Computed values

| crystal | space group | theory | result | measured |
|---|---|---|---|---|
| Ba₄BiSbO | I4mm | HSE06 | theoretical E_g (direct) 1.12 eV | - |
| pentasodium aluminate (Na₅AlO₄) | Pbca | r2SCAN0 | theoretical E_g (direct) 5.39 eV; density 2.65 g/cm³; formation energy ΔE_cp relative to the most competing phases -3 meV per atom | - |
| Mg₃CdTe₄ | P4̄3m | HSE06 | theoretical E_g (direct) 2.76 eV | Mg3CdTe4 (alloy, F-43m): band gap = 2.8 eV (film) |
| tetradymite (Bi₂Te₂S) | - | HSE06 | theoretical E_g (direct) 0.84 eV | band gap = 0.22 eV (polycrystal, from the Seebeck coefficient against temperature) |